Formula	Symmetry	Case	Theory	Remark	Result	lab value
Cs2TaNbO6	P4/mmm	-	MACE-MPA-0 (machine-learned potential)	-	B0 166 GPa	-
Al1 N7 Sc4 Y2	R3m	-	PET-OMat-S (machine-learned potential)	-	volume per atom 12 Å3/atom	-
YAlGa2N4	I-4	-	PET-OMat-S+D3(BJ) (machine-learned potential)	-	volume per atom 13 Å3/atom	-
tetragonal SrZrO3	I4/mcm	+1.6% uniaxial strain along [001], other dimensions held	GGA-PBE	-	energy relative to the unstrained structure 3.312 meV atom⁻¹; uniaxial stress (tension positive) 4.882 GPa	-
Al3 In1 O6	R3	+1% biaxial strain parallel to (0001)	GGA-PBEsol	-	static dielectric constant κ 12	-
Mo1 N2 Ti1	C2/m	+1.6% biaxial strain parallel to (100)	PET-MAD-S 1.6 (machine-learned potential)	-	volume per atom 10 Å3/atom	-
Ge1 Si1	Pm	-2% axial strain in the [001] direction	MACE-MPA-0 (machine-learned potential)	-	volume per atom 21 Å3/atom	-
Al2 Cu4 Ni1	R3m	+2.25% biaxial strain parallel to (0001), zero out-of-plane strain	EAM (force field)	doubtful: it relaxed to a cell whose proportions differ from the given one's by over 8%	energy relative to the unstrained structure 7.295 meV atom⁻¹; average of the two in-plane principal stresses (tension taken as positive) 3.909 GPa	-
carbon (C)	R-3m	+2% biaxial strain parallel to (0001)	DFT-LDA	-	energy relative to the unstrained structure 26.38 meV atom⁻¹; average of the two in-plane principal stresses (tension taken as positive) 22.88 GPa	-
As4 Ba1 Fe4 K1	C2/m	+0.75% biaxial strain parallel to (100)	GGA-PBEsol	-	mean density of states in a window of roughly ±0.2 eV centred on EF 0.810 states/eV per atom; spin polarisation near the Fermi level -36.05 %; largest local spin magnetic moment μ_spin 1.077 Bohr magnetons; energy relative to the unstrained structure 0.735 meV atom⁻¹; average of the two in-plane principal stresses (tension taken as positive) 0.725 GPa	-
Mg1 O2 Zn1	R-3m	+1.2% biaxial strain parallel to (0001)	HSE06@PBE	-	computed bandgap 4.4 eV	Mg1 O2 Zn1 (alloy, P63mc): band gap = 4.5 eV (film)
SnSi3Ge4	R3m	-3.6% biaxial strain in the (10-10) plane	DFT-LDA	-	computed bandgap 0.0 eV	-
N6 Nb2 Ta3 V1	P3	+2.4% biaxial strain parallel to (0001)	GGA-PBE	-	mean density of states in a window of roughly ±0.4 eV centred on EF 0.167 states/eV per atom; energy relative to the unstrained structure 24.73 meV atom⁻¹; average of the two in-plane principal stresses (tension taken as positive) 14.24 GPa	-
Ga1 In1 Te2	P4/mmm	-	r²SCAN	-	B0 49 GPa	-
SnGeSi	Pmm2	-	GGA-PBEsol	-	volume per atom 25 Å3/atom	-
Cr1 Pt1 Te4	P2/m	-	r²SCAN	-	magnetic moment 0.5 μ_B/atom	-
Al1 Ga1 P1 Sb1	Cm	-	GGA-PBE	-	crystallographic density Dx 4.123 g/cm³; ⟨dNN⟩ 2.474 angstrom; unit-cell edge length a 15.31 angstrom; unit-cell edge length b 4.125 angstrom; unit cell dimension c 7.170 angstrom; lattice parameter β (conventional cell) 117.5 deg	-
Ba1 Fe1 Pr2 S5	I4/mcm	-	GGA-PBE	-	unit-cell edge length a 7.935 angstrom; unit cell dimension c 13.50 angstrom	-
Co1 Fe3 Mn1 Ni3	P-4m2	-	SevenNet-l3i5 (machine-learned potential)	not the ground state	volume per atom 11 Å3/atom	-
hafnium germanate (HfGeO4)	P-4m2	pressure: 5 GPa	SevenNet-0 (machine-learned potential)	-	volume per atom 11 Å3/atom	HfGeO4 (I41/a) at ambient pressure: volume = 10.34 Å³/atom (diffraction)
Ge1 Sb2 Se4	I-4m2	pressure: 0.5 GPa	GGA-PBE	-	volumetric change -0.957 %	-
indium monoselenide (InSe)	-	2D slab, ε_biax = +2.4% in plane	GGA-PBE	doubtful	harmonic average of the effective mass of holes over crystal directions 2.600 mₑ	-
CdHgPCl	Pmm2	+2.4% biaxial strain in the (010) plane	MACE-MPA-0 (machine-learned potential)	-	energy relative to the unstrained structure 4.932 meV atom⁻¹; average of the two in-plane principal stresses (tension taken as positive) 1.045 GPa	-
Li1 Na5 Se6	P-62m	-	PBE+D3(BJ)	-	mean density of states in a window of roughly ±0.4 eV centred on EF 0.265 states/eV per atom	-
Pt1 Si4 Ti1	Amm2	-	DFT-LDA	-	mean density of states in a window of roughly ±0.2 eV centred on EF 0.512 states/eV per atom	-
Cu1 Ni1 S2 Se2	P2/m	-	CHGNet 0.3.0 (machine-learned potential)	-	volume per atom 17 Å3/atom	-
EuCuP	P63/mmc	-	GGA-PBE	-	largest local spin magnetic moment μ_spin 6.537 Bohr magnetons	-
Hf1 Zr1	P-6m2	-1% biaxial strain parallel to (0001)	GGA-PBEsol	-	mean density of states in a window of roughly ±0.2 eV centred on EF 0.915 states/eV per atom; ⟨vF⟩ 3.018 10⁵ m/s; energy relative to the unstrained structure 2.458 meV atom⁻¹; average of the two in-plane principal stresses (tension taken as positive) -1.841 GPa	-
In5AlN4P2	Cm	+2.4% uniaxial strain along [100]	MACE-MPA-0+D3(BJ) (machine-learned potential)	-	energy relative to the unstrained structure 2.830 meV atom⁻¹; uniaxial stress (tension positive) 2.210 GPa	-
S1 Se1 W1	-	2D slab, ε_biax = -0.75% in plane	GGA-PBE	doubtful	ionization potential (IP) 5.7 eV	-
Al1 As1 Ga1 Sb1	C2/m	-	GGA-PBEsol	-	mean density of states in a window of roughly ±0.2 eV centred on EF 0.345 states/eV per atom; ⟨vF⟩ 10.84 10⁵ m/s	-
Mg1 O6 Pr2 Sn1	P4/mmm	-	PET-OMat-S (machine-learned potential)	-	volume per atom 13 Å3/atom	-